DFT results

SiTe4Zn2 in #121 by HSE06 => calculated minimum direct band gap 2.30 eV
Sm3(BO3)S3 in P-1 by HSE06 (remark: 4f levels left out) => calculated minimum direct band gap 2.37 eV, calculated band-gap energy (incl. SOC) 2.31 eV
Br3InMg in #62 by HSE06 => calculated minimum direct band gap 2.89 eV
AsBa2CdP in #36 by HSEsol => calculated minimum direct band gap 1.10 eV, calculated band-gap energy (incl. SOC) 1.07 eV, calculated density 5.35 g/cc, E_compound − E_competing phases -4 meV/atom
MgO3Si in #2 by HSE06 => calculated minimum direct band gap 6.26 eV [measured: MgO3Si (enstatite, Pbca): band gap 8.8 eV (300 K, normal-incidence specular reflectance)]
triclinic Mg2O7V2 by HSE06 => calculated minimum direct band gap 4.34 eV
La4O4S2Se in #38 by HSE06 => calculated minimum direct band gap 3.17 eV
elpasolite AgBiBr6Cs2 by HSE06 => calculated minimum direct band gap 3.20 eV [measured: AgBiBr6Cs2 (Fm-3m): smallest direct gap 2.5 eV (film, optical absorption)]
pyrochlore Ho2O7Sn2 by r2SCANh (remark: 4f levels left out) => calculated minimum direct band gap 4.51 eV
Cd2CuInS4 in #8 by HSE06 => calculated minimum direct band gap 1.11 eV, calculated density 4.68 g/cc, E_compound − E_competing phases 33 meV/atom
As4Be2SiSn in #82 by HSE06 => calculated minimum direct band gap 1.68 eV
Ba3V2O8 in R-3m by HSE06 => calculated minimum direct band gap 5.64 eV, calculated density 5.15 g/cc, E_compound − E_competing phases -124 meV/atom [measured: optical gap 4.0 eV (rhombohedral, fundamental absorption boundary, optical absorption), density 5.14 g/cm³]
Cd2SSe in #160 by HSE06 => calculated minimum direct band gap 1.62 eV
CdMg2Se3 in #9 by r2SCAN+rVV10 => calculated minimum direct band gap 2.44 eV
Ga2O7Si2 in #14 by HSE06 => calculated minimum direct band gap 5.92 eV, calculated band-gap energy (incl. SOC) 5.89 eV
Ba3O9Sc4 in #148 by HSE06 => calculated minimum direct band gap 5.38 eV, calculated density 5.33 g/cc, E_compound − E_competing phases -11 meV/atom
FeGaMnO4 in #74 by r2SCAN+U => calculated minimum direct band gap 1.12 eV
Ag2CdS3SeSn in #1 by HSE06+D3 => calculated minimum direct band gap 1.41 eV, calculated density 5.28 g/cc, E_compound − E_competing phases 21 meV/atom
BiSbSe2Te in #160 by HSE06 => calculated minimum direct band gap 0.90 eV [measured: BiSbSe2Te (tetradymite solid solution, R-3m): band gap 0.3 eV (77 K, scanning tunneling spectroscopy)]
Sc2SnTe4 in #12 by HSE06 => calculated minimum direct band gap 1.38 eV
scheelite-type Mo2NaO8Y in #82 by HSE06 => calculated minimum direct band gap 4.67 eV
SrTiN2 in P4/nmm by r²SCAN => calculated minimum direct band gap 1.18 eV [measured: band gap 1.63 eV (polycrystal, optical absorption edge)]
AlF5K2 in #123 by HSE06 => calculated minimum direct band gap 8.70 eV
Ba3OTe2 in #62 by HSE06 => calculated minimum direct band gap 2.48 eV